[HSE06@PBE] InGa5P6 in Cm: calculated smallest direct gap = 2.232 eV
[WC] rhombohedral MgCdZn3S5 in #160: mean electron effective mass = 0.18 electron masses
[DFT-PBE] trigonal Mg3Cd3Zn6Se11S in #157: hole mass (harmonic mean over directions) = 0.358 m_e
[DFT-PBEsol] trigonal Ga5AlN6 in #157, (10-10) slab, d_slab = 4.8 Å: ionization potential = 5.63 eV
[MACE-MPA-0 (machine-learned potential)] Si5GeN8 in Pm, neutral N vacancy (site 8 of 8), 28-atom cell, from the pure elements: formation energy = 4.84 eV
[DFT-PBEsol] SnGe in P3m1: calculated band gap = 0.00 eV
[DFT-PBE] tetragonal copper indium telluride in #122, (110) slab, d_slab = 8.7 Å: electron affinity = 3.77 eV
[rev-vdW-DF2] orthorhombic HfSnS4 in #74, (110) slab, d_slab = 7.7 Å: electron affinity = 5.50 eV
[DFT-r2SCAN] tetragonal GeSc2Te4 in #119 (remark: doubtful: it includes the strain energy of another functional's geometry): formation energy = -0.93 eV per atom
[DFT-PBE] NaCuSe in Cmme, neutral Na vacancy, under +0.8% of biaxial strain in the (110) plane, 24-atom cell, from the pure elements: formation energy = 1.29 eV
[DFT-PBEsol] h-TiAl2, (100) slab, d_slab = 5.9 Å: work function = 4.25 eV
[DFT-PBEsol] B27 titanium monosilicide, Ge on the Si site, Ge doping level: 6.25%: density of states within about 0.4 eV of the Fermi level = 0.401 states/eV per atom
[DFT (LDA)] rhombohedral Pb5Sb in #155, (10-10) slab, d_slab = 5.2 Å: calculated band gap = 0.00 eV
[PBE+D3(BJ)] monoclinic Hf2Zr3S10 in #12: formation energy = -1.68 eV per atom
[DFT-PBE] ZrPtSi in Pnma, neutral Pt vacancy, 24-atom cell: calculated gap between filled and empty levels = 0.000 eV
[DFT (LDA)] cubic Ni2ZnGe in #225, neutral Zn vacancy, 32 atoms per supercell: density of states within about 0.4 eV of the Fermi level = 0.547 states/eV per atom
[DFT-PBE] Sc2BiFeO6 in R3, neutral Bi interstitial, 40-atom cell: largest shift of a host atom = 3.810 Å
[DFT-PBE] CaSrO4 in I422, (100) surface, 12.1 Å film (remark: doubtful: it includes the strain energy of another functional's geometry): surface energy = 0.90 J/m²
[DFT-PBE] Pb5CdTe6 in P-1, neutral Pb vacancy (site 1 of 3), 24-atom cell: mean outward shift of the defect site's first shell of neighbours = -0.025 Å, largest shift of a host atom = 0.238 Å
[r²SCAN+rVV10] o-zirconium ruthenium phosphide, (001) slab, d_slab = 7.3 Å: work function = 3.51 eV
[DFT-PBE] cubic gallium arsenide, Sn on the As site, sublattice concentration 1/16: substitution energy = 1.44 eV
[EAM (force field)] monoclinic NiAgAl2 in #12, (010) slab, d_slab = 4.3 Å: surface energy = 1.34 J/m²
[GFN1-xTB (tight binding)] hexagonal NbMoSe4 in #187, neutral Mo on the Nb site, 24 atoms per supercell (remark: doubtful: it relaxed to a cell whose proportions differ from the given one's by over 8%): density of states within about 0.4 eV of the Fermi level = 0.525 states/eV per atom
[DFT-r2SCAN] hexagonal boron phosphide in #194, free-standing 2D crystal, layer count 1: ionization potential = 5.28 eV
[PBE+D3(BJ)] monoclinic LuNbS6 in #6: lowest optical phonon at the zone centre (negative if imaginary) = 64.92 cm⁻¹
[DFT-PBE] orthorhombic NaLiAg2Cl4 in #25, Ca on the Li site, sublattice concentration 1/4: calculated widest gap near the Fermi level = 2.047 eV, calculated gap between filled and empty levels = 0.000 eV
[DFT-r2SCAN] monoclinic InAl2N3 in #8: calculated band gap = 2.52 eV
[DFT-PBEsol] tetragonal BaCu2PAs in #107: volume = 19.3 Å³ per atom
[PBE+D3(BJ)] Ga2TeSe in P-3m1, sheet, 3 layers (remark: doubtful): ionization potential = 4.83 eV
[DFT (LDA)] CuPt-ordered InAlP2 in #160: calculated band gap = 1.26 eV [experimental value: Al0.5In0.5P (alloy, F-43m): smallest direct gap 2.69 eV (film, 5 K)]
[DFT-PBE] BaCa2F6 in C2/m: lattice constant a = 7.128 Å, lattice constant b = 12.11 Å, lattice constant c = 4.106 Å, density = 3.799 g/cm³, mean distance to the nearest neighbour = 2.433 Å, mean distance from Ba to its 8 nearest neighbours = 2.633 Å
[DFT-r2SCAN] HfZrSi2, (010) film, about 11 Å thick (on the ordered crystal's own axes), with Ti for the outermost Zr: net magnetic moment = 0.19 μB per atom